{"compound": "cubic CdZnIn4O8", "space_group": "F-43m", "method": "HSE06@PBE", "calculated minimum vertical band gap [eV]": 2.640}
{"compound": "rock-salt BaS", "space_group": "Fm-3m", "experiment": "melting point 2508 K", "method": "r2SCAN meta-GGA", "temperature of fusion (T_fus) [K]": 2336}
{"compound": "hydrophilite (calcium chloride)", "experiment": "band gap 10.5 eV (single crystal, XPS and quantum yield)", "method": "PBE0", "calculated band gap [eV]": 7.76}
{"compound": "MoSe2", "system": "sheet, +1.5% biaxial strain in its plane", "method": "DFT-LDA", "electron affinity χ [eV]": 4.41}
{"compound": "trigonal Pb2HgSeTe2", "space_group": "P3m1", "method": "GGA-PBEsol", "remark": "doubtful", "CBM effective mass [m_0]": 0.09}
{"compound": "monoclinic TaNb4N5", "space_group": "C2/m", "method": "BLYP", "average DOS within approximately ±0.2 eV of the Fermi level [states/eV per atom]": 0.371}
{"compound": "PdNiSi", "space_group": "F-43m", "method": "GGA-PBEsol", "formation enthalpy [eV/atom]": -0.19}
{"compound": "orthorhombic CuZnAlAs2", "space_group": "Pmmm", "method": "DFT-LDA", "formation enthalpy [eV/atom]": 0.16}
{"compound": "thortveitite-type zinc pyrovanadate", "system": "+3% biaxial strain in the (010) plane, other dimensions held", "method": "GGA-PBEsol", "calculated band gap [eV]": 2.01}
{"compound": "cubic Sn2ScTaO6", "space_group": "Fm-3m", "system": "at 10 GPa", "method": "PET-MAD-S 1.6 (machine-learned potential)", "volume [Å³/atom]": 12.6}
{"compound": "trigonal HgZn3S4", "space_group": "P3m1", "system": "-0.75% biaxial strain in the (0001) plane", "method": "GGA-PBE", "remark": "doubtful", "static relative permittivity": 11.6}
{"compound": "monoclinic InGa3N2As2", "space_group": "Pm", "system": "+0.75% biaxial strain in the (001) plane", "method": "PET-MAD-S 1.6 (machine-learned potential)", "strain energy Es [meV per atom]": 1.241, "mean in-plane stress (negative in compression) [GPa]": 1.436}
{"compound": "Al2PAs", "space_group": "R3m", "system": "+1.2% biaxial strain in the (0001) plane", "method": "GGA-PBEsol", "strain energy Es [meV per atom]": 3.200, "mean in-plane stress (negative in compression) [GPa]": 1.993}
{"compound": "orthorhombic ZrSi2O6", "space_group": "C222", "system": "at 3 GPa", "method": "r2SCAN meta-GGA", "cell parameter a [angstrom]": 5.123, "b [angstrom]": 9.771, "c-axis lattice parameter [angstrom]": 5.952, "density ρ [g/cm^3]": 2.713, "⟨dNN⟩ [angstrom]": 1.642, "d_min(O–first shell) [angstrom]": 1.601}
{"compound": "Pb5Se2Te3", "space_group": "C2/m", "system": "-1% biaxial strain in the (001) plane", "method": "GFN1-xTB (tight binding)", "strain energy Es [meV per atom]": 3.292, "mean in-plane stress (negative in compression) [GPa]": -1.896}
{"compound": "orthorhombic Bi2Al4O9", "space_group": "Pbam", "experiment": "volume 11.91 Å³/atom (300 K, diffraction)", "method": "GGA-PBEsol", "volume [Å³/atom]": 11.9}
{"compound": "tetragonal Sn2InTaO6", "space_group": "P4/mmm", "method": "GGA-PBE", "formation enthalpy [eV/atom]": -1.68}
{"compound": "beta-cesium chloride", "experiment": "a = 7.11 Å (β (B1, rock-salt), high-temperature phase, above 730 K), density 3.23 g/cm³ (halite type, high-temperature phase)", "method": "GGA-PBEsol", "cell parameter a [angstrom]": 6.890, "density ρ [g/cm^3]": 3.419, "⟨dNN⟩ [angstrom]": 3.445, "minimum pair distance r_min around Cs sites [angstrom]": 3.445}
{"compound": "rhombohedral CdZnSn2O6", "space_group": "R3", "system": "-1.5% uniaxial strain along [11-20]", "method": "r2SCAN meta-GGA", "c-axis lattice parameter [angstrom]": 14.53, "density ρ [g/cm^3]": 6.966, "⟨dNN⟩ [angstrom]": 2.057, "d_min(Sn–first shell) [angstrom]": 2.028, "longest center-to-vertex distance in the Sn coordination polyhedron [angstrom]": 2.142, "mean transverse strain ε_trans [%]": 0.579}
{"compound": "B20 PtAl", "space_group": "P213", "method": "GGA-PBE", "lowest zone-center optical phonon frequency (negative if imaginary) [cm^-1]": 91.27}
{"compound": "cubic PtFeNi6", "space_group": "Fm-3m", "system": "-1.5% biaxial strain in the (001) plane", "method": "EAM (force field)", "volume [Å³/atom]": 11.0}
{"compound": "tetragonal ZnSbBiS", "space_group": "P4/nmm", "system": "at 3 GPa", "method": "r2SCAN meta-GGA", "volume [Å³/atom]": 23.2}
{"compound": "orthorhombic InGa2As3", "space_group": "Imm2", "method": "GGA-PBE", "volume [Å³/atom]": 25.7}
{"compound": "Ge4Se3Te", "space_group": "Pm", "system": "-1.2% biaxial strain in the (001) plane", "method": "rev-vdW-DF2", "calculated minimum vertical band gap [eV]": 0.503}
{"compound": "B2 AlNi", "space_group": "Pm-3m", "system": "+1.5% biaxial strain in the (111) plane", "method": "GGA-PBE", "average DOS within approximately ±0.2 eV of the Fermi level [states/eV per atom]": 0.433, "mean Fermi velocity ⟨vF⟩ [10⁵ m/s]": 7.151, "strain energy Es [meV per atom]": 5.717, "mean in-plane stress (negative in compression) [GPa]": 5.030}
{"compound": "zircon-type hafnium silicate", "experiment": "volume 10.73 Å³/atom (diffraction)", "method": "GGA-PBE", "volume [Å³/atom]": 11.1}
{"compound": "trigonal GaAlN2", "space_group": "P3m1", "system": "+3% biaxial strain in the (0001) plane", "method": "CHGNet 0.3.0 (machine-learned potential)", "volume [Å³/atom]": 11.5}
{"compound": "tetragonal gallium antimonide (GaSb)", "space_group": "P4/mmm", "method": "GGA-PBE", "volume [Å³/atom]": 24.5}
{"compound": "tetragonal indium monotelluride", "space_group": "I4/mcm", "system": "at 4 GPa", "experiment": "InTe (Fm-3m) at ambient pressure: volume 29.22 Å³/atom (diffraction)", "method": "GGA-PBE", "volume [Å³/atom]": 29.1}
{"compound": "orthorhombic Li2PtMnF7", "space_group": "Imma", "method": "PBE+U", "volume [Å³/atom]": 13.6}
{"compound": "trigonal Cd2Zn2S3Se", "space_group": "P3m1", "method": "GGA-PBEsol", "lowest zone-center optical phonon frequency (negative if imaginary) [cm^-1]": 26.31}
{"compound": "SnGeSe2", "system": "sheet, +3% biaxial strain in its plane", "method": "HSE06 hybrid DFT", "calculated band gap [eV]": 1.66}